Calculated properties

When RuTaO₄ (I4₁md, #109) is calculated with r2SCAN, the shear elastic modulus is 100 GPa and the E is 264 GPa.
We ran G₀W₀@r2SCAN on BaFe₂S₄ (I422, #97) (start: r²SCAN) and found that its Eg (G0W0/r2SCAN) is 2.18 eV, its minimum direct quasiparticle gap within a single spin channel (G_0W_0, r²SCAN starting point) is 2.36 eV, its CBM exchange splitting ΔEex (G₀W₀/r²SCAN) is 0.00 eV and its exchange splitting of the valence band maximum from G₀W₀ on top of r²SCAN is 0.00 eV.
When Al₂SnO₅ (P2/m, #10) is calculated with r2SCAN, the net magnetic moment μ is 0.00 Bohr magnetons per atom.
We ran a learned potential, on a structure that the potential relaxed and DFT didn't on ScNi2Al2Si (I4/mmm) and found that its volume of the MLFF-optimized structure without DFT optimization is 14.22 Å³ per atom, its formation energy from a machine-learning potential on its own relaxed structure without DFT relaxation is -0.494 eV/atom and its ΔE_MLIP vs. competing phases (MLIP-relaxed, not DFT-relaxed) is 242 meV per atom.
We ran diffusion Monte Carlo on cohesion (with LDA's fixed nodes) on LiSbN₂ (R3̄m, #166) and found that its cohesive energy E_coh from diffusion quantum Monte Carlo is 3.60 eV/atom.
We ran r2SCAN on BaMoO3 (R-3m) and found that its site magnetic moment (max.) is 0.70 μB, its magnetisation μ0M is 0.00 T, its absolute DOS spin polarization at EF is 0.00 % and its energetic preference for ferromagnetism over the lowest-lying alternative ordering is -28 meV per magnetic atom.
We ran r2SCAN on LaTaTcO₆ (P1, #1) and found that its formation enthalpy is -2.81 eV/atom.
We ran r2SCAN on the (001) surface of MgAu (P42/mmc) and found that its surface energy γ is 0.96 J m-2.
We ran r2SCAN+rVV10 on SnSiF (P3̄, #147) and found that its ρ_calc is 4.19 g/cm³, its energy relative to competing phases is 151 meV per atom, its cohesive energy (E_coh) is 4.32 eV/atom and its D(EF) is 0.02 per eV per atom.
When Ba₃Sn₃Bi₄ (P2₁/m, #11) is calculated with r2SCAN, the formation enthalpy is -0.62 eV/atom.
In the lab, Pd0.5Co0.5 (alloy) shows a band gap of 0 eV (metallic, no gap). When L10 CoPd (double counting: fixed, kelvin: 600) is calculated with PBEsol+DMFT at 600 K with a fixed double counting, paramagnetic, the Eg (DMFT, paramagnetic) is 0.0 eV, the max. long-lived local moment mz (DMFT, PM phase) is 1.80 μB and the largest instantaneous local magnetic moment along one axis from DMFT is 1.96 μB.
We ran r2SCAN on ZrNbFe₄ (F4̄3m, #216) and found that its net magnetic moment μ is 1.26 Bohr magnetons per atom.
When the (0 1 1̄) face of blue vitriol (CuSO₄·5H₂O) is calculated with r2SCAN+rVV10, the surface energy γ is 0.27 J m-2.
We ran r2SCAN+U on MoO(PO4) (P4/n) (remark: the magnetic order is undecided) and found that its net magnetic moment μ is 0.14 Bohr magnetons per atom.
When the (0 1 1) face of MoMn₄C₂ (Cmcm, #63) is calculated with r2SCAN, the workfunction is 4.41 eV.
We ran r2SCAN+rVV10 on ZnMnCrTe₃ (Pm, #6) (remark: the magnetic order is undecided) and found that its site magnetic moment (max.) is 4.47 μB, its magnetisation μ0M is 0.68 T, its absolute DOS spin polarization at EF is 69 % and its energetic preference for ferromagnetism over the lowest-lying alternative ordering is 2 meV per magnetic atom.
Measurements on CuI (F-43m) find a volume of 27.74 Å³/atom (diffraction). We ran r2SCAN+rVV10 on beta-CuI (P3̄m1, #164) and found that its mean atomic volume is 26.2 Å³ per atom.
We ran r2SCAN on pyrite IrN₂ and found that its net magnetic moment μ is 0.00 Bohr magnetons per atom.
When Ni₃AgAs₃ (Pm, #6) is calculated with r2SCAN+rVV10, the formation enthalpy is -0.23 eV/atom.
When MnFeGa₂Rh₄O₁₂ (P1, #1) is calculated with r2SCAN+U (remark: the magnetic order is undecided), the site magnetic moment (max.) is 3.91 μB, the magnetisation μ0M is 0.06 T and the energetic preference for ferromagnetism over the lowest-lying alternative ordering is -43 meV per magnetic atom.
We ran HSE06 on NaTcO(AsO₄) (C2/c, #15) and found that its mean atomic volume is 12.3 Å³ per atom.
When Al₂Si (P2₁/m, #11) is calculated with r2SCAN, the ρ_calc is 2.58 g/cm³, the energy relative to competing phases is 44 meV per atom, the cohesive energy (E_coh) is 3.91 eV/atom and the D(EF) is 0.26 per eV per atom.
In the lab, GaAsO4 (hexagonal, P3121) shows a density of 4.2 g/cm³ (calculated from X-ray cell). When GaAsO4 (Pnc2) is calculated with r2SCAN+rVV10, the ρ_calc is 6.23 g/cm³ and the cohesive energy (E_coh) is 4.58 eV/atom.
When PdRu₂O₄ (P1, #1) is calculated with r2SCAN, the ρ_calc is 7.40 g/cm³, the energy relative to competing phases is 281 meV per atom, the cohesive energy (E_coh) is 4.75 eV/atom and the D(EF) is 0.22 per eV per atom.